First-principles data

Compound	Space group	Case	measured	Method	Remark	Result
Na4TaSb3O12	P-1, No. 2	-	-	HSE06@PBE	-	computed bandgap 3.38 eV
Ti4Si3Ge	Fmmm	neutral Ti vacancy (site 2 of 2), 32-atom cell, from the pure elements	-	LAK	doubtful: it includes the strain energy of another functional's geometry	defect formation enthalpy ΔHf 1.56 eV
ordered Al0.2Sc0.8N(100)	I4/m, No. 87	film 10.4 angstroms in thickness	-	DFT (r2SCAN)	-	specific surface energy 1.83 J/m²
ordered Sn0.5Ge0.5Se2	P21/c, No. 14	-	-	DFT (PBEsol)	-	a 6.774 Å; lattice parameter b 6.658 Å; unit cell dimension c 6.910 Å; density 5.434 g/cc; avg. NN distance rNN 2.566 Å; conventional unit-cell parameter β 95.91 deg
Ga2PSb	R3m	-	-	DFT (LDA)	-	heat of formation -0.18 eV/atom
ordered Bi2Te2.5S0.5	-	two-dimensional crystal	-	PET-MAD-S 1.6+D3(BJ) (machine-learned potential)	-	mixing energy relative to isostructural Bi2Te3 and Bi2S3 sheets 17.95 meV atom⁻¹
ordered In0.5Al0.5P0.5As0.5(11-20)	P3m1, No. 156	film 10.3 angstroms in thickness	-	HSE06@PBE	-	conduction band minimum below the vacuum level 3.77 eV
TiBiRu2O6	R3, No. 146	-	-	WC	doubtful	average volume per atom 11.7 Å^3/atom
ordered Al0.25Ga0.75Sb	P-43m, No. 215	-	-	DFT (LDA)	-	energy of mixing ΔE_mix (reference states: AlSb and GaSb, both in space group F-43m) 2.711 meV atom⁻¹
MgTiO3	C2/m, No. 12	P(O) (3-fold site), 1 of 18 replaced	-	DFT (PBE)	-	total magnetization of the cell 1 Bohr magnetons; maximum local spin moment 0.349 Bohr magnetons
CaHfO2F2	R3m	(11-20) surface, 3.7 Å film	-	SevenNet-0+D3(BJ) (machine-learned potential)	-	specific surface energy 0.87 J/m²
Ag6InSn	P4/mmm	Zn substituting for Sn, 1 in 4	-	PET-MAD-S 1.6 (machine-learned potential)	-	ΔE_sub -0.10 eV
Sc3In2N5	C2/m	-	-	DFT (r2SCAN)	-	average electron effective mass 0.57 m0
Ag2GeS3(010)	Cmc21, No. 36	film 10.6 angstroms in thickness	-	DFT (PBE)	-	VBM depth below vacuum 5.63 eV
Hf3S4Se2	Cm, No. 8	two-dimensional crystal, 1 layer thick	-	MACE-MPA-0+D3(BJ) (machine-learned potential)	-	cleavage energy Ecl 0.42 J/m²
Nb2WTa2	Fmm2	-	-	DFT (r2SCAN)	-	computed bandgap 0.00 eV
V2AlC MAX phase	P63/mmc	Pb substituting for Al, 1 in 8	-	DFT (PBEsol)	doubtful: it includes the strain energy of another functional's geometry	ΔE_sub 1.65 eV
ordered SnSi1.5Ge1.5C	P1, No. 1	V(Si)^{×} (site 3 of 3), 30-atom supercell	-	DFT (r2SCAN)	-	density of states N(E) averaged over approximately EF ± 0.4 eV 0.104 states/eV per atom
2H delafossite CuGaO2	-	Ni(Cu), 1 of 8 replaced	-	DFT (PBE)	-	a 3.010 Å; unit cell dimension c 11.56 Å; average distance from the dopant site to its 2 nearest neighbors 1.877 Å; change in average atomic volume -0.269 %
ordered Si0.5Ge0.5	P-3m1, No. 164	Al(Si) (next to 4 Si), 1 of 16 replaced	Si0.5Ge0.5 (alloy, amorphous): optical gap 1.43 eV (film, hydrogenated a-Si,Ge:H, about 50 at.% Ge, magnetron sputtered, Tauc plot)	mBJ	-	computed largest energy gap near the Fermi level 0.835 eV; computed ε(lowest unoccupied) − ε(highest occupied) 0.000 eV
Ta	Im-3m	-	volume 18.06 Å³/atom (diffraction)	EAM (force field)	-	average volume per atom 18.0 Å^3/atom
C15 YIr2	Fd-3m, No. 227	V(Y)^{×}, 24-atom supercell	-	DFT (PBE)	doubtful: the average over energy may be far from the value at the Fermi level itself, and can even change the other way	density of states N(E) averaged over approximately EF ± 0.4 eV 0.765 states/eV per atom
PtCoO2(11-20)	R-3m, No. 166	film 7.0 angstroms in thickness	-	DFT (r2SCAN)	-	magnetization M 0.22 Bohr magnetons per atom
ordered Sc0.6In0.2Ga0.2N	Cm, No. 8	-	-	hybrid DFT (HSE06)	-	computed bandgap 2.60 eV